{"compound": "Ca2FeCo3Si2P2", "space_group": "C2", "system": "+2.4% biaxial strain in the (001) plane, other dimensions held", "method": "DFT (PBEsol)", "remark": "without LO-TO splitting", "highest optical phonon frequency at Γ [cm⁻¹]": 394}
{"compound": "K₂S₂Sr", "space_group": "#164", "method": "r²SCAN+rVV10", "formation enthalpy [eV per atom]": -1.69}
{"compound": "zinc metatitanate", "space_group": "#62", "method": "hybrid DFT (HSE06)", "calculated energy band gap [eV]": 3.79, "observed": "ZnTiO3 (R-3): band gap 3.06 eV"}
{"compound": "B-vanadium pentoxide", "space_group": "#15", "system": "+3% shear strain between [001] and [010]", "method": "GW (G0W0@HSE06)", "calculated energy band gap [eV]": 2.83, "observed": "unstrained V2O5 (orthorhombic Pmmn): optical gap 2.08 eV (powder, 300 K, UV-vis diffuse reflectance)"}
{"compound": "AlCaGaS₄", "space_group": "#63", "method": "DFT (r2SCAN)", "atomic volume [Å^3/atom]": 22.8}
{"compound": "AsBiMo", "space_group": "#12", "method": "OFR2", "electronic density of states near the Fermi level (within about 0.2 eV) [states/eV per atom]": 0.659}
{"compound": "Ga₇PSb₆", "space_group": "#119", "method": "HISS", "atomic volume [Å^3/atom]": 27.0}
{"compound": "CsGaSe₄Zn₂", "space_group": "#23", "method": "DFT (r2SCAN)", "atomic volume [Å^3/atom]": 31.3}
{"compound": "Al₂As₄Ca₃", "space_group": "#15", "system": "+1.2% biaxial strain in the (010) plane", "method": "PET-MAD-S 1.6 (machine-learned potential)", "lowest optical-branch frequency at the BZ center (negative for an imaginary mode) [cm⁻¹]": 64.14}
{"compound": "Al₄FeMn₃", "space_group": "#123", "system": "-1.5% biaxial strain in the (110) plane", "method": "DFT (PBEsol)", "electronic density of states near the Fermi level (within about 0.2 eV) [states/eV per atom]": 0.738, "spin polarisation near the Fermi level [%]": -61.34, "maximum atom-resolved spin moment [μB]": 1.996, "strain energy Es [meV per atom]": 5.572, "direction-averaged in-plane stress σip (positive for tension) [GPa]": -4.955}
{"compound": "NbVO5", "space_group": "Ama2", "system": "+2.4% biaxial strain in the (001) plane", "method": "hybrid DFT (HSE06)", "calculated energy band gap [eV]": 3.42}
{"compound": "LaRu2RhB2", "space_group": "Cmmm", "method": "DFT (r2SCAN)", "atomic volume [Å^3/atom]": 13.6}
{"compound": "BaPPt", "space_group": "#187", "method": "DFT (r2SCAN)", "length of lattice vector a [Å]": 4.163, "lattice constant c [Å]": 4.847, "mass per unit volume [g/cm³]": 8.296, "average nearest-neighbour interatomic distance [Å]": 2.740}
{"compound": "lutetium oxide", "space_group": "#62", "system": "on the lattice of Y2O3", "method": "DFT (PBEsol)", "remark": "without LO-TO splitting", "highest optical phonon frequency at Γ [cm⁻¹]": 568, "observed": "unstrained Lu2O3 (Ia-3): highest zone-centre phonon 612 cm⁻¹ (Raman)"}
{"compound": "ordered PbGe₀.₅Sn₀.₅", "space_group": "#25", "system": "at 3 GPa", "method": "hybrid DFT (HSE06)", "calculated energy band gap [eV]": 0.00}
{"compound": "Hf₃MoN₄", "space_group": "#139", "method": "HSE12s", "calculated energy band gap [eV]": 0.00}
{"compound": "ordered Cs₀.₂K₀.₈Cl", "space_group": "#71", "method": "mTASK", "remark": "doubtful", "conduction-band effective mass [m0]": 0.92}
{"compound": "Hg₃S₂Te₂Zn", "space_group": "#38", "method": "DFT (PBEsol)", "formation enthalpy [eV per atom]": -0.23}
{"compound": "C₃Si₂Ta", "space_group": "#44", "method": "hybrid DFT (HSE06)", "electronic density of states near the Fermi level (within about 0.2 eV) [states/eV per atom]": 0.237, "Voigt–Reuss–Hill shear modulus [GPa]": 100.4, "E_VRH [GPa]": 261.8, "Poisson's ratio (Voigt–Reuss–Hill average)": 0.303, "speed of sound (longitudinal, polycrystalline) [km/s]": 7.346, "vt (polycrystal) [km/s]": 3.903}
{"compound": "AgNaSe", "space_group": "#67", "method": "TM", "remark": "doubtful: it relaxed to a cell whose proportions differ from the given one's by over 8%", "hole effective mass mh* harmonically averaged over directions [m0]": 1.104}
{"compound": "GaIn₃Se₂Te₂", "space_group": "#8", "method": "PBEsol+D3(BJ)", "remark": "doubtful: it includes the strain energy of another functional's geometry", "formation enthalpy [eV per atom]": -0.29}
{"compound": "IrNi₅", "space_group": "#65", "system": "-2.25% biaxial strain in the (010) plane, other dimensions held", "method": "SevenNet-l3i5 (machine-learned potential)", "remark": "without LO-TO splitting", "highest optical phonon frequency at Γ [cm⁻¹]": 314}
{"compound": "BaHgS₂", "space_group": "#166", "method": "DFT (PBEsol)", "bulk modulus K [GPa]": 28}
{"compound": "L10 FeNi", "space_group": "#123", "system": "+2.4% shear strain between [001] and [100]", "method": "r²SCAN+SOC", "calculated energy band gap [eV]": 0.00}